| Crystal | Symmetry | Case | Functional | Result | observed |
|---|---|---|---|---|---|
| PbSnSSe | P2/m | - | r²SCAN | length of lattice vector a 7.339 angstrom; lattice parameter b 4.242 angstrom; c-axis length 7.361 angstrom | - |
| IrRh2In3 | - | (010) film, about 13 Å thick ({110} on the underlying cubic axes) | PBEsol | length of lattice vector a 4.387 angstrom; lattice parameter b 6.792 angstrom; avg. NN distance r$_{NN}$ 2.730 angstrom; thickness between the outermost atoms 11.40 angstrom | - |
| Li$_2$AlGaTe$_4$ | #7 | - | PBEsol | length of lattice vector a 7.384 angstrom; lattice parameter b 8.976 angstrom; c-axis length 7.385 angstrom; density 4.366 g/cm3; avg. NN distance r$_{NN}$ 2.650 angstrom; angle β between the conventional lattice vectors a and c 105.2 degrees | - |
| LaPd | #11 | - | r²SCAN | length of lattice vector a 3.978 angstrom; lattice parameter b 4.643 angstrom; c-axis length 5.897 angstrom; density 7.948 g/cm3; avg. NN distance r$_{NN}$ 3.058 angstrom; average distance between Pd and its 9 nearest neighbours 3.099 angstrom | - |
| Rh$_2$Pd$_3$ | #166 | - | r²SCAN | length of lattice vector a 2.736 angstrom; c-axis length 33.36 angstrom; density 12.09 g/cm3; avg. NN distance r$_{NN}$ 2.689 angstrom; shortest nearest-neighbor distance 2.624 angstrom | - |
| Ga$_5$AlP$_4$As$_2$ | #6 | Pb substitutional on Ga (site 3 of 5), 5% Pb-doped | r²SCAN | length of lattice vector a 6.809 angstrom; lattice parameter b 3.938 angstrom; c-axis length 9.616 angstrom; average nearest-neighbor distance at the 4-coordinate dopant site 2.682 angstrom; volumetric strain based on volume per atom 1.883 % | - |
| CoOsF6 | R-3 | Au substituting for Co, 1 in 4 | r²SCAN | length of lattice vector a 5.011 angstrom; c-axis length 14.45 angstrom; average nearest-neighbor distance at the 6-coordinate dopant site 2.367 angstrom; volumetric strain based on volume per atom 3.747 % | - |
| Ti$_3$CoSi$_2$ | #58 | - | r²SCAN | length of lattice vector a 5.086 angstrom; lattice parameter b 8.925 angstrom; c-axis length 3.744 angstrom; density 5.056 g/cm3; avg. NN distance r$_{NN}$ 2.432 angstrom; shortest nearest-neighbor distance 2.300 angstrom | - |
| Ca$_2$MgAg$_3$Al$_4$ | #21 | Ge substitutional on Al (site 1 of 3), substitution level 1/12 | PBEsol | length of lattice vector a 5.877 angstrom; lattice parameter b 5.874 angstrom; c-axis length 11.98 angstrom; average nearest-neighbor distance at the 8-coordinate dopant site 2.800 angstrom; volumetric strain based on volume per atom -0.114 % | - |
| cubic CaSiO$_3$ perovskite | - | Fe substitutional on Si, substitution level 1/8 | r²SCAN | length of lattice vector a 3.600 angstrom; average nearest-neighbor distance at the 6-coordinate dopant site 1.881 angstrom; volumetric strain based on volume per atom 2.488 % | - |
| SrCaLa$_2$In$_4$ | #160 | - | r²SCAN | length of lattice vector a 11.18 angstrom; c-axis length 27.46 angstrom | - |
| La$_2$Y$_3$ScTe$_6$ | #2 | - | r²SCAN | length of lattice vector a 4.383 angstrom; lattice parameter b 8.873 angstrom; c-axis length 9.862 angstrom | - |
| Nb$_2$W$_2$S$_5$Te$_3$ | #156 | - | r2SCAN+D3(BJ) | length of lattice vector a 3.370 angstrom; c-axis length 26.01 angstrom | - |
| Cu3Au-type PtNi$_3$ | - | Si substitutional on Pt, substitution level 1/8 | r²SCAN | length of lattice vector a 3.609 angstrom; average nearest-neighbor distance at the 12-coordinate dopant site 2.504 angstrom; volumetric strain based on volume per atom -1.159 % | - |
| Nb$_{14}$B$_{13}$S | #5 | - | r²SCAN | length of lattice vector a 11.82 angstrom; lattice parameter b 8.765 angstrom; c-axis length 7.359 angstrom | - |
| β-Nb2C | P-31m | Cr substituting for Nb, 1 in 18 | r²SCAN | length of lattice vector a 5.400 angstrom; c-axis length 4.921 angstrom; average nearest-neighbor distance at the 3-coordinate dopant site 2.056 angstrom; volumetric strain based on volume per atom -1.652 % | - |
| Hf3Ge3N8 | C2 | Si substituting for Ge (site 1 of 2), 1 in 6 | r²SCAN | length of lattice vector a 9.575 angstrom; lattice parameter b 7.490 angstrom; c-axis length 6.717 angstrom; average nearest-neighbor distance at the 4-coordinate dopant site 1.798 angstrom; volumetric strain based on volume per atom -0.872 % | - |
| MnP-type WP | - | Br substitutional on P, substitution level 1/16 | r²SCAN | length of lattice vector a 5.840 angstrom; lattice parameter b 3.271 angstrom; c-axis length 6.197 angstrom; average nearest-neighbor distance at the 8-coordinate dopant site 2.715 angstrom; volumetric strain based on volume per atom 1.776 % | - |
| In$_7$GaSb$_8$ | #25 | - | r²SCAN | length of lattice vector a 4.603 angstrom; lattice parameter b 9.213 angstrom; c-axis length 12.99 angstrom | - |
| Ca2NiN2 | I4/mmm | - | HSE06 | length of lattice vector a 3.563 angstrom; c-axis length 12.17 angstrom | a = 3.572, c = 12.194 Å (297 K, diffraction) |
| La$_2$PoH$_4$ | #166 | Bi substitutional on Po, substitution level 1/4 | r²SCAN | length of lattice vector a 4.115 angstrom; c-axis length 24.70 angstrom; average nearest-neighbor distance at the 14-coordinate dopant site 3.437 angstrom; volumetric strain based on volume per atom -0.079 % | - |
| Pd$_{12}$AuBi$_3$ | #123 | - | r²SCAN | length of lattice vector a 4.064 angstrom; c-axis length 16.27 angstrom | - |
| Ni5GeS2 | I4/mmm | - | r2SCAN+rVV10 | length of lattice vector a 3.534 angstrom; c-axis length 17.06 angstrom; density 6.704 g/cm3; avg. NN distance r$_{NN}$ 2.265 angstrom; mean spacing of neighbouring layers 8.530 angstrom | - |
| Y$_2$CoAl | #123 | - | PBEsol | length of lattice vector a 3.396 angstrom; c-axis length 7.112 angstrom | - |